Calculated properties

When SnS2 (P-3m1) is measured, the thermal conductivity is 3.45 W/(m K) (nanostructure, 16 nm, in the basal plane, 295 K, microfabricated thermoelectric measurement platform). 1T-tin disulfide (shear strain of +1.5% between the [1-100] and [0001] directions) was studied in rev-vdW-DF2 (remark: doubtful: the differences between the cells may be largely numerical noise or rounding), where its lattice thermal conductivity in the c direction at 300 K equals 2.097 W/m-K. rhombohedral CaSb₂SnO₆ (#146) was studied in TM, where its mean atomic volume equals 16 Å^3/atom. tetragonal Al₄Mn₄SiGe₃ (#107) was studied in PBEsol, where its bulk modulus K equals 141 GPa. Within PBEsol, tetragonal Cu₂PtMn (#139) (+4.5% [110] uniaxial strain, lateral dimensions fixed) is found to have a lowest q = 0 optical phonon frequency ν_opt (minus sign if imaginary) of 141.2 cm-1.